crystal & symmetry & case & method & result & lab value \\
\hline
NaVS2 & C2/m & +1.5% biaxial strain in the (001) plane & MACE-MPA-0 (machine-learned potential) & average volume per atom 18 Å³/atom & unstrained NaVS2 (R3m): volume = 16.98 Å³/atom (diffraction) \\
AuCu₉In₂ & P3m1 & - & AM05 & calculated band gap E_g 0.0 eV & - \\